SrBiBS₄ (space group C2/m), +2.4% (100) biaxial strain, out-of-plane dimension fixed / DFT (PBEsol) / softest optical mode frequency at q = 0 (negative if unstable) -36.80 cm-1 / orientationally averaged electronic relative permittivity εr,∞ 7.286 / orientationally averaged refractive index in the long-wavelength limit 2.699
hafnium diselenide (HfSe₂) (space group P6₃mc) / HSE06 hybrid DFT / computed bandgap energy 1.22 eV [experiment: HfSe2 (P-3m1): band gap 1.1 eV]
Rb₄CdP₂ (space group R-3m) / r2SCAN+SOC / cell volume per atom 40.6 Å³ per atom
Zr₂AlN (space group R-3m) / r2SCAN meta-GGA / E_f -1.18 eV atom⁻¹
CuPN₂ (space group I-42d), uniaxial [001] strain of -1.2% / r2SCAN meta-GGA (remark: without LO-TO splitting) / ω_max(Γ) 1024 cm-1
CdSnS2 (space group C2/m), +2.4% biaxial strain in the (001) plane / r2SCAN meta-GGA / lattice parameter along the a axis 13.49 Å / b-axis length 4.088 Å / c-axis lattice parameter 6.779 Å / calculated density 5.319 g/cc / ⟨dNN⟩ 2.751 Å / minimum first-shell distance around Sn 2.782 Å
LaSc₂In₂Ga (space group I4/mmm) / r2SCAN meta-GGA / cell volume per atom 23.8 Å³ per atom
HfMo₂C₃ (space group P-3m1) / HISS+SOC / electronic DOS in a window of about ±0.2 eV centered on the Fermi energy 0.441 states/eV per atom
Tl₂BaSn₂Te₄ (space group C2/m) / DFT (PBEsol) / computed bandgap energy 0.20 eV
La2CoNi5Cu4 (space group Cmmm) / r2SCAN meta-GGA / calculated density 8.385 g/cc / ⟨dNN⟩ 2.529 Å / lattice parameter along the a axis 5.077 Å / b-axis length 8.681 Å / c-axis lattice parameter 7.947 Å / average distance between Ni and its 8 nearest neighbours 2.492 Å
HfSnPt₂Se₈ (space group P2/m) / rVV10 / cell volume per atom 24.3 Å³ per atom
ZnLa₂SiO₆ (space group R-3) / EV93 / orientationally averaged electronic relative permittivity εr,∞ 4.835 / orientationally averaged refractive index in the long-wavelength limit 2.199 / optical birefringence (extraordinary minus ordinary) -0.032
NiSn4 (space group I4/mmm), +2.4% biaxial strain in the (001) plane, other dimensions held / DFT (PBEsol) / electronic DOS in a window of about ±0.2 eV centered on the Fermi energy 0.522 states/eV per atom / E_strained − E_unstrained 12.92 meV per atom / average of the two in-plane principal stresses (tension taken as positive) 3.510 GPa
BaAuZn₃ (space group I4mm) / HISS (remark: doubtful: it relaxed to a cell whose proportions differ from the given one's by over 8%) / computed bandgap energy 0.00 eV
ZrAl3-type Pd₃In, uniaxial [001] strain of +1% / HSE06 hybrid DFT / electronic DOS in a window of about ±0.2 eV centered on the Fermi energy 0.139 states/eV per atom / E_strained − E_unstrained 0.413 meV per atom / uniaxial stress (tension positive) 0.766 GPa
TaPt5 (space group C2/m), +3% biaxial strain in the (001) plane / HSE06 hybrid DFT / computed bandgap energy 0.00 eV
Mg₃Y₆Cu₂Ni (space group Cmmm), -1% biaxial strain parallel to (010) / DFT (PBEsol) / computed bandgap energy 0.00 eV
Y₆Mg₂AlIn₃ (space group I4mm) / r2SCAN meta-GGA / calculated density 5.032 g/cc / ⟨dNN⟩ 3.218 Å / lattice parameter along the a axis 5.311 Å / c-axis lattice parameter 22.31 Å / mean bond length between the Mg site and its 8 nearest neighbours 3.257 Å
Sc₂Au₃Cu (space group P4mm) / DFT (PBEsol) / electronic DOS in a window of about ±0.4 eV centered on the Fermi energy 0.346 states/eV per atom / Γ-point frequency of the computational cell's topmost phonon branch 257.0 cm-1
TaZr₃Ti₂N₆ (space group P-3m1) / DFT-LDA / electronic DOS in a window of about ±0.4 eV centered on the Fermi energy 0.392 states/eV per atom
Ca₃AgIn₂ (space group P4/mmm) / DFT (PBEsol) / cell volume per atom 26.3 Å³ per atom
Zn₂AlBiO₆ (space group R3) / HSE06 hybrid DFT / computed bandgap energy 2.49 eV
TiTaHfRu₃ (space group P3m1), lattice fixed to that of TiTaNbRu₃ / r2SCAN+SOC / computed bandgap energy 0.00 eV
LaSc₂In₃ (space group P4/mmm) / vdW-DF3-opt1 / cell volume per atom 24.1 Å³ per atom
GaAlTe3 (space group Cc) / DFT (PBEsol) (remark: doubtful) / static dielectric constant κ 13.2
cubic BaFeO3 (space group Pm-3m) / r2SCAN-L / net spin moment 0.72 Bohr magnetons per atom [experiment: saturation moment per atom 0.7 μB (cubic perovskite, powder, in a saturating field, magnetisation)]
δ-tungsten mononitride (space group P-6m2) / HSE06 hybrid DFT / cell volume per atom 10.0 Å³ per atom [experiment: volume 10.23 Å³/atom (diffraction)]
Mn₃HgS₃Te (space group Pmm2) / DFT (PBEsol) (remark: not the ground state; without LO-TO splitting) / ω_max(Γ) 306 cm-1
Lu₂CuAu (space group Fm-3m) / HSE06 hybrid DFT / computed bandgap energy 0.00 eV
stannite Cu₂HgSnS₄ / r2SCAN meta-GGA (remark: without LO-TO splitting) / ω_max(Γ) 343 cm-1
SnSi₃ (space group P2/m) / DFT (PBEsol) / softest optical mode frequency at q = 0 (negative if unstable) 43.57 cm-1 / orientation-averaged phonon thermal conductivity at 300 K 29.36 W/(m K) / mean phonon thermal conductivity κph at 300 K, excluding phonon-isotope scattering 31.76 W/(m K)
CoCu₂Sn₂ (space group P-6m2) / AM05 / computed bandgap energy 0.00 eV